Compound & Symmetry & Method & Estimated Ce³⁺ 5d→4f emission energy [eV] \\
\hline
LiYI4 & P2/c & an estimate of Ce³⁺'s light (r²SCAN+U ΔSCF and a learned potential's force constants, scaled to measurement) & 3.03 \\
orthorhombic BaGa₂B₂O₇ & Cmcm & an estimate of Ce³⁺'s light (PBEsol ΔSCF and a learned potential's force constants, scaled to measurement) & 4.16 \\
La3YO6 & R-3 & an estimate of Ce³⁺'s light (PBEsol ΔSCF and a learned potential's force constants, scaled to measurement) & 2.99 \\
elpasolite caesium lithium yttrium chloride & Fm3̄m & an estimate of Ce³⁺'s light (r²SCAN+U ΔSCF and a learned potential's force constants, scaled to measurement) & 3.49 \\
orthorhombic Sr₂Ga₂O₅ & Pbca & an estimate of Ce³⁺'s light (r²SCAN+U ΔSCF and a learned potential's force constants, scaled to measurement) & 2.76 \\
orthorhombic KLuZnSe₃ & Cmcm & an estimate of Ce³⁺'s light (r²SCAN+U ΔSCF and a learned potential's force constants, scaled to measurement) & 2.63 \\
orthorhombic La₃AcO₄Cl₄ & Pmm2 & an estimate of Ce³⁺'s light (r²SCAN+U ΔSCF and a learned potential's force constants, scaled to measurement) & 3.19 \\
trigonal Sr₃Ga₃SbSi₂O₁₄ & P321 & an estimate of Ce³⁺'s light (r²SCAN+U ΔSCF and a learned potential's force constants, scaled to measurement) & 3.35 \\